Calculated properties

Compound & Symmetry & System & Functional & Remark & Result & experimental value \\
\hline
WS2 & - & sheet, -0.75% uniaxial strain in its plane, at right angles to a shortest lattice vector & MACE-MPA-0 (machine-learned potential) & - & energy relative to the unstrained cell 0.412 meV/atom; uniaxial stress, positive in tension -0.582 N/m & - \\
Si2GeSn & #156 & (0001) plane strained biaxially by +2% & r2SCAN & - & energy relative to the unstrained cell 9.787 meV/atom; mean in-plane stress, positive in tension 3.178 GPa & - \\
WPI & #187 & - & optB88-vdW & - & density of states within about 0.2 eV of the Fermi level 0.658 states/eV per atom & - \\
Rb2WHgF6 & #225 & - & PBEsol & - & density 4.969 g/cm³; mean distance to the nearest neighbour 2.350 Å; lattice constant a 9.636 Å; mean distance from the W site to its 6 nearest neighbours 1.969 Å & - \\
L12 Fe3Al & - & FM ordering & AM05 & doubtful: it includes the strain energy of another functional's geometry & energy of formation -0.2 eV per atom & Fe3Al (Fm-3m): formation enthalpy -78 kJ/mol (assessed experimental data) \\
Fe6Co5Ni & Cmmm & +1% biaxial strain in the (001) plane & r2SCAN & - & density of states within about 0.4 eV of the Fermi level 0.617 states/eV per atom; spin polarisation near the Fermi level -56.56 %; largest spin moment on one atom 3.107 μB; energy relative to the unstrained cell 1.607 meV/atom; mean in-plane stress, positive in tension 2.447 GPa & - \\
Mg2AsBr & #160 & at 8 gigapascals & PBE & - & theoretical smallest direct gap 0.359 eV & - \\
Ni3Fe & Fm-3m & - & LDA & doubtful: it includes the strain energy of another functional's geometry & energy of formation 0.1 eV per atom & - \\
SnO & - & 2D slab, uniaxial Δa/a_0 = +4.8% at fixed transverse dimensions, with a the shortest lattice vector & PET-OMAD-S (machine-learned potential) & - & energy relative to the unstrained cell 9.570 meV/atom; uniaxial stress, positive in tension 1.723 N/m & - \\
NbRe3 & #65 & - & PBEsol & - & density of states within about 0.2 eV of the Fermi level 0.968 states/eV per atom; mean Fermi velocity 5.220 10⁵ m/s & - \\
HfTaNb4N6 & P3m1 & - & PBE & - & energy of formation -1.1 eV per atom & - \\
Zr2CN & #123 & (001) plane strained biaxially by +1.2% & SevenNet-l3i5 (machine-learned potential) & - & volume 13 Å³ per atom & - \\
rock-salt GeSe & - & - & PET-MAD-S 1.6 (machine-learned potential) & - & volume 22 Å³ per atom & GeSe (Pnma): volume 22.57 Å³/atom (diffraction) \\
AlInGa2O6 & #146 & - & MACE-MPA-0 (machine-learned potential) & - & elastic constant C44 74.02 GPa; Poisson's ratio (Hill average) 0.302; longitudinal speed of sound in a polycrystal 6.984 km/s; transverse speed of sound in a polycrystal 3.718 km/s; elastic Debye temperature 567.5 K & - \\
Li3Co2NiO6 & #12 & (001) plane strained biaxially by -1.6% & PBEsol & - & theoretical band gap 0.0 eV & - \\
WC-type NbN & P-6m2 & -4.5% biaxial strain in the (0001) plane, other dimensions held & LAK & - & density of states within about 0.2 eV of the Fermi level 0.060 states/eV per atom; energy relative to the unstrained cell 123.4 meV/atom; mean in-plane stress, positive in tension -42.96 GPa & - \\
PbF2 & #225 & (111) plane strained biaxially by -3% & HSE06@PBE & - & theoretical smallest direct gap 5.786 eV & unstrained PbF2 (CaF2 type, Fm-3m): band gap 5.0 eV (approximate) \\
Ga3AlO6 & Cm & +1.5% shear strain between [100] and [010] & WC & - & mean electron mass 0.26 electron masses & - \\
BN & #216 & at 6 gigapascals & PBE & - & mean electronic relative permittivity 4.599; long-wavelength refractive index (mean over directions) 2.144; birefringence (extraordinary less ordinary index) 0.000 & BN (cubic, F-43m) at ambient pressure: electronic permittivity 4.5 (300 K); BN (hexagonal layered (hBN), P63/mmc) at ambient pressure: size of the birefringence 0.9 (single crystal, at 250 nm, optically negative, imaging spectroscopic ellipsometry); BN (zincblende, F-43m) at ambient pressure: refractive index 2.117 (nominally at 540-590 nm) \\
InBi3Te3 & R3m & +3% biaxial strain in the (0001) plane, other dimensions held & PBE+D3(BJ) & - & mean distance to the nearest neighbour 3.100 Å; shortest distance from In to its first shell of neighbours 2.971 Å; longest distance from In to its first shell of neighbours 3.407 Å & - \\
Hf3Ru2CoAs3 & #38 & (001) plane strained biaxially by -0.75% & PBE & - & density of states within about 0.2 eV of the Fermi level 0.565 states/eV per atom; energy relative to the unstrained cell 1.995 meV/atom; mean in-plane stress, positive in tension -2.405 GPa & - \\
In3Ga3N4As2 & P3m1 & - & r2SCAN & - & density of states within about 0.4 eV of the Fermi level 0.132 states/eV per atom & - \\
elpasolite Cs2LiLaCl6 & - & in the unit cell of Cs2LiYCl6 & PBE & - & theoretical smallest direct gap 4.660 eV & - \\
MgZn3S4 & Pm-3m & - & LDA & doubtful & density of states within about 0.2 eV of the Fermi level 0.110 states/eV per atom & - \\
HfZrSi2O8 & I-4m2 & -0.8% biaxial strain in the (001) plane & PBE0@PBE & - & theoretical smallest direct gap 8.061 eV & - \\
Fe2AsBr & #156 & at 4 gigapascals & r2SCAN & - & net moment 0.1 μB per atom & - \\
BiSbSeTe2 & - & 2D slab, ε_biax = -3% in plane & PBE0@PBE & doubtful & electron affinity 3.4 eV & - \\
WMoTe4 & - & 2D slab & r2SCAN & - & ionization potential 4.9 eV & - \\
KInClBr & #99 & (100) plane strained biaxially by +2% & GW (G0W0@PBE) & - & theoretical band gap 4.1 eV & - \\
Co2PdNi & #11 & - & r2SCAN & - & net moment 1.2 μB per atom & - \\
RuMoCN & #156 & - & r2SCAN & - & density of states within about 0.2 eV of the Fermi level 0.512 states/eV per atom & - \\
Al2SbP & P-6m2 & - & PET-MAD-S 1.6 (machine-learned potential) & doubtful: it includes the strain energy of another functional's geometry & energy of formation 0.3 eV per atom & - \\